| compound | space group | system | theory | result | measured |
|---|---|---|---|---|---|
| Ge<sub>2</sub>CO<sub>2</sub> | I-4m2 | ε<sub>biax</sub> = -2.4% in the (001) plane | PBE+D3(BJ) | strain energy per atom 12.76 meV per atom; mean in-plane stress (negative in compression) -7.062 GPa | - |
| Ca2MgPbGe2 | P-4m2 | P-4m2 order with 67% unlike pairs | GGA-PBE | a 4.928 Å; c-axis lattice parameter 7.133 Å; ρ 4.380 g/cm³; average nearest-neighbor distance 3.026 Å | - |
| TiSnS<sub>2</sub>Se<sub>2</sub> | C2/m | +1% [010] uniaxial strain | DFT-LDA | DOS near E<sub>F</sub> (about ±0.2 eV) 0.310 states/eV per atom | - |
| LuFe<sub>2</sub>B<sub>2</sub>C | I4/mmm | - | PET-OMat-S (machine-learned potential) | Hill-averaged shear modulus G<sub>H</sub> 83.18 GPa; Young's modulus E in the Hill approximation 215.6 GPa; elastic modulus C<sub>11</sub> 268.1 GPa; elastic modulus C<sub>12</sub> 160.7 GPa; elastic modulus C<sub>13</sub> 86.77 GPa; elastic modulus C<sub>33</sub> 380.9 GPa | - |
| BaGe | Cmcm | - | PET-OMat-S (machine-learned potential) | atomic volume 34 Å³/atom | volume = 32.45 Å³/atom (diffraction) |
| TaMo3S8 | Imm2 | - | r2SCAN+D3(BJ) | DOS near E<sub>F</sub> (about ±0.4 eV) 0.248 states/eV per atom | - |
| Al<sub>2</sub>GaP<sub>2</sub>As | P3m1 | - | PET-MAD-S 1.6 (machine-learned potential) | ΔE<sub>f</sub> -0.6 eV per atom | - |
| ordered ZrS<sub>1.5</sub>Se<sub>0.5</sub> | - | ultrathin sheet | WC | calculated band gap 0.8 eV | - |